Task: estimate the r2SCAN+rVV10 shifted to the HSE06 gap result for CsNaTcI6 (space group P312).
Answer: refractive index extrapolated to infinite wavelength 2.08, electronic dielectric constant 4.33, refractive index at 589 nm 2.45, Δn(λ → ∞) 0.035, optical birefringence at 589 nm 0.190 and photon energy at which the direct absorption coefficient reaches 1 μm⁻¹ 2.26 eV

Task: estimate the r2SCAN result for monoclinic Rb3KZn2Sn2 (space group Pm).
Answer: conduction-band effective mass 0.87 m₀

Q: What does r2SCAN give for tetragonal IrCuGe4 (space group I4/mcm)?
A: The average Bader volume per Ir atom is 18.8 Å^3, the average Bader volume per Cu atom is 11.9 Å^3 and the average Bader volume per Ge atom is 16.1 Å^3.

Q: What does r2SCAN+rVV10 give for monoclinic K2CeI4Br2 (space group C2/m)?
A: The magnitude of CQ(Br) is 36.8 MHz and the highest Br NQR frequency is 18.6 MHz.

Task: estimate the r2SCAN result for hexagonal Ca6VN5 (space group P63/mcm).
Answer: r²SCAN bandgap excluding SOC 1.45 eV

Task: estimate the r2SCAN result for orthorhombic Nb2FeB2 (space group Cmmm).
Answer: Nb 4d PDOS per atom integrated over occupied states 4.2, Nb 4d-band center vs. EF (occupied states) -2.89 eV, Fe 3d PDOS per atom integrated over occupied states 6.6, Fe 3d-band center vs. EF (occupied states) -2.33 eV, B 2p PDOS per atom integrated over occupied states 2.5 and B 2p-band center vs. EF (occupied states) -4.37 eV

Task: estimate the r2SCAN result for Hf3Tc2In (space group P4/mmm).
Answer: imaginary part of the interband dielectric function at 3 eV 24 and imaginary part of the interband dielectric function at 5 eV 11

Q: What does r2SCAN shifted to the HSE06 gap give for tetragonal FrTcO4 (space group I41/amd)?
A: The refractive index extrapolated to infinite wavelength is 1.85, the electronic dielectric constant is 3.42, the refractive index at 589 nm is 1.90, the Δn(λ → ∞) is 0.017, the optical birefringence at 589 nm is 0.019 and the Abbe's number is 25.

Task: estimate the r2SCAN+rVV10 result for alpha-TeI (space group P-1).
Answer: electron DOS effective mass 0.30 m₀, 300 K effective density of conduction-band states NC 4.2e+18 cm⁻³, energy separation between the two lowest conduction bands 0.21 eV, hole effective mass 1.8 m₀, valence band DOS mass 3.3 m₀ and effective density of states at the valence band edge at 300 K 1.5e+20 cm⁻³

Q: What does r2SCAN+rVV10 give for triclinic C16H14IN3O2 (space group P1)?
A: The single-crystal elastic constant C45 is 1.5 GPa, the single-crystal elastic constant C46 is 0.2 GPa and the single-crystal elastic constant C56 is 0.1 GPa.

Q: What does r2SCAN+rVV10 give for orthorhombic La2SnBi (space group Cmcm)?
A: The imaginary part of the interband dielectric function at 3 eV is 14 and the imaginary part of the interband dielectric function at 5 eV is 9.8.

Q: What does r2SCAN+rVV10 give for orthorhombic PdAu2Te4 (space group Imma)?
A: The L* (CIELAB colour) is 77, the color coordinate a* is -1, the b* coordinate in CIELAB colour space is 5 and the C*ab is 5.

Q: What does r2SCAN+U give for cubic Cs2CrF6 (space group Fm-3m)?
A: The electron DOS effective mass is 19 m₀, the 300 K effective density of conduction-band states NC is 2.1e+21 cm⁻³, the ΔE to next CB (same spin) is 2.83 eV, the separation between the spin-up and spin-down conduction band minima is 1.49 eV, the hole effective mass is 26 m₀ and the valence band DOS mass is 15 m₀.

Q: What does r2SCAN give for cubic Pd7Ag (space group Fm-3m)?
A: The real part of the relative permittivity at 633 nm is -13 and the ε2 at 633 nm is 17.

Q: What does r2SCAN give for V2WRh9 (space group R-3m)?
A: The imaginary part of the interband dielectric function at 0.5 eV is 65, the imaginary part of the interband dielectric function at 0.75 eV is 51, the imaginary part of the interband dielectric function at 1 eV is 48, the imaginary part of the interband dielectric function at 1.25 eV is 50, the imaginary part of the interband dielectric function at 1.5 eV is 58 and the imaginary part of the interband dielectric function at 2 eV is 63.

Task: estimate the r2SCAN+rVV10 result for trigonal RbInGa2Br8 (space group P-3).
Answer: band center ε_4s − E_VBM of occupied Ga states -7.86 eV, Ga 4p PDOS per atom integrated over occupied states 1.6, Br 4p PDOS per atom integrated over occupied states 5.3 and band center ε_4p − E_VBM of occupied Br states -2.22 eV

Task: estimate the r2SCAN result for Ba2Pd6SbTe (space group C2/m).
Answer: ρλ along the worst axis 39.4 ×10⁻¹⁶ Ω m²

Q: What does r2SCAN+rVV10 give for Ra2USe4 (space group Pbam)?
A: The minimum U–Se interatomic distance is 2.77 Å and the minimum Ra–Se interatomic distance is 3.29 Å.

Task: estimate the r2SCAN result for orthorhombic La2Mg3In4 (space group Cmce).
Answer: absorption cross section per unit volume of a small sphere in water from 400 to 700 nm 17 μm²/μm³ and absorption cross section per unit volume of a small sphere in water from 700 to 1350 nm 4.1 μm²/μm³

Task: estimate the r2SCAN+U result for rhombohedral RbLi6NpO6 (space group R-3m).
Answer: magnetic moment on the neptunium atom 1.87 Bohr magnetons and magnetic moment on the oxygen atom -0.04 Bohr magnetons

Q: What does r2SCAN give for orthorhombic La3YAl2 (space group Pmc21)?
A: The avg. Bader charge (La) is 0.84 e, the avg. Bader charge (Y) is 1.09 e and the avg. Bader charge (Al) is -1.80 e.

Task: estimate the HSE06 result for rhombohedral Rb3Pu3SbSe8 (space group R-3m).
Answer: calculated VBM–CBM gap 0.00 eV

Q: What does r2SCAN give for monoclinic Mg2In5 (space group C2/c)?
A: The In 5s PDOS per atom integrated over occupied states is 1.4, the In 5s-band center vs. EF (occupied states) is -4.89 eV, the In 5p PDOS per atom integrated over occupied states is 2.1 and the In 5p-band center vs. EF (occupied states) is -3.38 eV.

Task: estimate the r2SCAN+rVV10 result for C3H16N6O2S3 (space group C2/c).
Answer: atomic volume 9.4 Å3/atom

Task: estimate the r2SCAN result for triclinic Co5Ni2Rh2 (space group P-1).
Answer: DOS at EF 0.88 per eV per atom

Q: What does r2SCAN+U+rVV10 give for tetragonal Cs2MoSCl5 (space group I4mm)?
A: The magnitude of CQ(Mo) is 0.652 MHz, the highest Mo NQR frequency is 0.196 MHz, the electric field gradient (EFG) Vzz at sulfur nuclei is -9.43 ×10²¹ V/m², the (Vxx − Vyy)/Vzz at the S site is 0.01, the magnitude of CQ(S) is 15.8 MHz and the highest S NQR frequency is 7.91 MHz.

Task: estimate the r2SCAN result for rhombohedral LiAcMn2H8 (space group R-3).
Answer: net magnetic moment μ 0.00 Bohr magnetons per atom

Task: estimate the HSE06 result for LaCrSb3 (space group Pbcm).
Answer: calculated VBM–CBM gap 0.00 eV
In experiments on LaCrSb3 (Pbcm), the band gap is 0 eV (metallic, no gap).

Task: estimate the r2SCAN result for YZnGe (space group P63/mmc).
Answer: ΔHf -0.74 eV atom⁻¹

Q: What does r2SCAN+rVV10 shifted to the HSE06 gap give for monoclinic Mg4SnSe6 (space group Cc)?
A: The calculated optical absorption onset relative to Eg is 0.05 eV, the photon energy at which the direct absorption coefficient reaches 10 μm⁻¹ is 3.30 eV, the α at 589 nm (direct transitions only) is 0.00 per μm and the ideal solar cell efficiency η (thickness L = 0.5 μm, direct absorption) is 8.0 %.

Q: What does r2SCAN give for monoclinic MgAu7Ga2Bi2 (space group C2/m)?
A: The Au 5d projected DOS at the Fermi level (states/eV per Au atom) is 0.098, the Ga 4s projected DOS at the Fermi level (states/eV per Ga atom) is 0.11, the Ga 4p projected DOS at the Fermi level (states/eV per Ga atom) is 0.50, the Bi 6s projected DOS at the Fermi level (states/eV per Bi atom) is 0.020 and the Bi 6p projected DOS at the Fermi level (states/eV per Bi atom) is 0.68.

Task: estimate the r2SCAN+rVV10 result for orthorhombic CsAsSe2 (space group Pbca).
Answer: ΔHf -0.76 eV atom⁻¹